Calculated properties

Compound  Symmetry  Case  Theory  Remark  Result  lab value
La2FeAlO6  P4/mmm  at 12 GPa  PBE  -  lattice constant a 3.750 Å; lattice constant c 7.558 Å; density 7.135 g/cm³; mean distance to the nearest neighbour 2.025 Å; shortest distance from Fe to its first shell of neighbours 1.875 Å; longest distance from Fe to its first shell of neighbours 1.920 Å  -
Na5LiF6  C2/m  -1.5% uniaxial strain along [100], other dimensions held  PBE  -  energy relative to the unstrained cell 1.103 meV/atom; uniaxial stress, positive in tension -1.383 GPa  -
As$_{4}$Dy$_{9}$Ni$_{2}$  P4/mbm  -  PBE  -  lattice constant a 13.23 Å; lattice constant c 3.997 Å  -
AlSb  -  ε$_{biax}$ = +1.6% in the (001) plane, all other strains zero  PBEsol  -  energy relative to the unstrained cell 5.452 meV/atom; mean in-plane stress, positive in tension 1.810 GPa  -
ordered Cd$_{0.875}$Zn$_{0.125}$Se  P3m1  -  PBEsol  -  energy of formation -0.56 eV per atom  -
NiFe  Pmmn  -  LAK  -  density of states within about 0.4 eV of the Fermi level 0.660 states/eV per atom; spin polarisation near the Fermi level -63.89 %; largest spin moment on one atom 2.912 μB  Fe0.5Ni0.5 (alloy, Fm-3m): ordered moment = 2.54 μB (single crystal, for Fe, 300 K, disordered, neutron scattering)
cubic perovskite MgO$_{3}$Ti  -  -  PBEsol  without LO-TO splitting  top optical phonon 643 cm⁻¹  MgO3Ti (R-3): highest zone-centre phonon = 714 cm⁻¹ (powder, 293 K, Raman spectroscopy)
Bi3AsSeTe5  Cm  -  PET-OMAD-S (machine-learned potential)  -  energy of formation -0.19 eV per atom  -
HfNb$_{2}$O$_{8}$Ti  Cmm2  uniaxially strained by +3% along [001], zero transverse strain  LDA  doubtful  density of states within about 0.4 eV of the Fermi level 0.577 states/eV per atom  -
CdMg$_{2}$Te$_{5}$Zn$_{2}$  Imm2  -  PBEsol  -  bulk modulus 42 GPa  -
Co$_{2}$MnNi$_{4}$Ru  Pmm2  -  PBEsol  -  energy of formation 0.07 eV per atom  -
BKN$_{2}$Na$_{2}$  I4/mmm  lattice fixed to that of KAg$_{2}$BN$_{2}$  r2SCAN  -  mean distance to the nearest neighbour 1.976 Å; mean distance from the Na site to its 4 nearest neighbours 2.437 Å  -
CGeSi$_{6}$  Pm  +1% (010) biaxial strain  PBEsol  doubtful  density of states within about 0.2 eV of the Fermi level 0.117 states/eV per atom  -
ordered HgS$_{0.5}$Se$_{0.5}$  Pmc2$_{1}$  lattice fixed to that of Cd$_{2}$SSe  PBEsol  -  mean distance to the nearest neighbour 2.555 Å; mean distance from the Hg site to its 4 nearest neighbours 2.582 Å  -
Al$_{6}$O$_{12}$Te  R-3  -  MS2  -  calculated band gap 3.89 eV  -
CdLiSn  P6$_{3}$/mmc  lattice fixed to that of LiMgSn  WC  doubtful  density of states within about 0.2 eV of the Fermi level 0.443 states/eV per atom  -
Co2RuSi  Fm-3m  -  PBE  -  density of states within about 0.2 eV of the Fermi level 1.221 states/eV per atom; mean Fermi velocity 2.395 10⁵ m/s; spin polarisation near the Fermi level -53.15 %; largest spin moment on one atom 1.382 μB  -
HSeY  P-6m2  +1.5% (0001) biaxial strain  PBE  -  mean electron mass 0.28 electron masses  -
CoPt$_{2}$Rh  C2/m  +1% uniaxial deformation along [001]  SevenNet-l3i5 (machine-learned potential)  -  energy relative to the unstrained cell 0.841 meV/atom; uniaxial stress, positive in tension 1.869 GPa  -
InP  -  -0.75% uniaxial deformation along [110]  PET-MAD-S 1.6 (machine-learned potential)  -  volume 25.6 Å³ per atom  unstrained InP (F-43m): volume = 25.03 Å³/atom (diffraction)
GaAl2P3  I-4m2  on the lattice of GaAl2As3  PBEsol  -  mean distance to the nearest neighbour 2.457 Å; mean distance from the P site to its 4 nearest neighbours 2.458 Å  -
Al$_{2}$BaO$_{6}$Zr  R32  -  PBE  -  calculated band gap 3.05 eV  -
Au$_{5}$Cu$_{3}$Sn$_{8}$  P-3m1  -  r2SCAN  -  density of states within about 0.4 eV of the Fermi level 0.329 states/eV per atom  -
Ge$_{5}$Pb$_{3}$  Pm  -  MS2  -  energy of formation 0.22 eV per atom  -